First-principles data

| compound | symmetry | system | measured | functional | remark | result |
|---|---|---|---|---|---|---|
| L11 NiCu | - | (10-10) surface plane, 4.2 Å film | - | GGA-PBEsol | doubtful: it includes the strain energy of another functional's geometry | E_surf 2.73 J m-2 |
| PtPdSe4 | P2_1/c, no. 14 | (010) surface plane, 8.9 Å film | - | HSE06@PBE | - | computed Eg^dir 0.965 eV |
| InGa3Se2S2 | Pm | - | - | SevenNet-0+D3(BJ) (machine-learned potential) | - | volume per atom 24.6 Å³/atom |
| β-BiI | - | Te atom occupying an I lattice site (site 1 of 2), 8.33% Te | BiI (C2/m): band gap 0.14 eV (ARPES on cleaved) | PBE+rVV10L | - | computed width of the largest electronic gap close to EF 0.436 eV; computed highest occupied to lowest unoccupied eigenvalue gap 0.000 eV |
| ZrTiO4 | Pmc2_1, no. 26 | N atom occupying an O lattice site (next to 1 Ti and 2 Zr), 1 in 16 | undoped ZrTiO4 (alloy, Pbcn): band gap 3.65 eV (diffuse reflectance at room temperature) | RPBE | - | computed width of the largest electronic gap close to EF 2.232 eV; computed highest occupied to lowest unoccupied eigenvalue gap 0.487 eV |
| Si3GeSn2 | Imm2 | (100) surface, 4.1 Å film, hydrogen-capped | - | GGA-PBEsol | - | ionization energy 4.85 eV |
| Sc2InN3 | I4/mmm, no. 139 | (110) surface plane, 4.5 Å film | - | LDA (VWN) | - | computed Eg^dir 1.087 eV |
| fergusonite LaNbO4 | - | - | optical gap 4.35 eV (from a fit that allows for excitons, at an unstated temperature, by diffuse reflectance, on a powder) | HSE06@PBE | - | computed bandgap 5.59 eV |
| anatase TiO2 | - | (110) surface plane, 5.3 Å film | TiO2 (anatase, I41/amd): ionisation energy 7.3 eV (valence band maximum relative to vacuum) | LDA+U | - | ionization energy 7.41 eV |
| Sr6GaN5 | P6_3/mcm, no. 193 | C atom occupying a N lattice site (3-fold site), 1 in 10 | - | GGA-PBE | - | total spin magnetic moment of the cell 1 μ_B; maximum spin magnetic moment on a single atom 0.364 μ_B |
| CdHgTe2 | P3m1 | (11-20) surface, 4.5 Å film | - | optB88-vdW | - | electron affinity χ 3.20 eV |
| In2PSb | - | slab model of the (11-20) surface, about 9 Å thick ({110} on the underlying cubic axes), with As for the outermost Sb | - | HSE | - | electron affinity χ 3.94 eV |
| FeAlF5 | Immm, no. 71 | - | - | vdW-DF-C09 | - | magnetic moment per atom 0.57 μB per atom |
| GeS2 | P4_2/nmc, no. 137 | two-dimensional (2D) nanosheet, 2 layers | - | PBEsol+D3 | - | electron affinity χ 4.42 eV |
| epsilon-InSe | P-6m2 | sheet, 2 layers | - | PBE+D3(BJ) | - | cleaving energy 0.31 J m-2 |
| Ag | Fm-3m | Pd substituting for Ag, 1 in 27 | - | DFT-LDA | - | lattice parameter a 3.998 Å; avg. dopant–NN distance (12 neighbors) 2.816 Å; ΔV_atom/V_atom -0.442 % |
| NbWTe4 | P-6m2, no. 187 | neutral vacant W site, 24-atom cell | - | rev-vdW-DF2 | - | D(E) averaged from about 0.4 eV below to about 0.4 eV above EF 0.729 states/eV per atom |
| RbGdS2 | R-3m, no. 166 | (11-20) surface plane, 4.1 Å film | - | GGA-PBEsol | - | electron affinity χ 2.84 eV |
| CuSnO2 | P4mm, no. 99 | - | - | PBE+D3(BJ) | - | lattice parameter a 3.846 Å; c lattice constant 4.137 Å; density 5.814 g/cc; mean NN distance 2.031 Å; mean layer spacing 4.137 Å |
| SiO2 | - | slab model of the (0001) surface, about 7 Å thick, with Se for the outermost O | - | GGA-PBE | - | ionization energy 6.41 eV |
| GaAlO3 | R32 | - | GaAlO3 (alloy, R-3c): band gap 6.45 eV (film, XPS energy-loss onset) | GGA-PBEsol | - | computed bandgap 4.03 eV |
| ZnSn3O4 | I4mm, no. 107 | two-dimensional (2D) nanosheet, 3 layers | - | PBE+D3(BJ)+U | - | hole effective mass (harmonic mean over directions) 1.012 m0 |
| MgGeN2 | R3m, no. 160 | neutral interstitial Ge, 28-atom cell, from the pure elements | - | r2SCAN+D3(BJ) | doubtful: it includes the strain energy of another functional's geometry | defect formation energy 4.03 eV |
| GeSiO4 | C222_1, no. 20 | - | - | PBE0@PBE | - | computed Eg^dir 7.216 eV |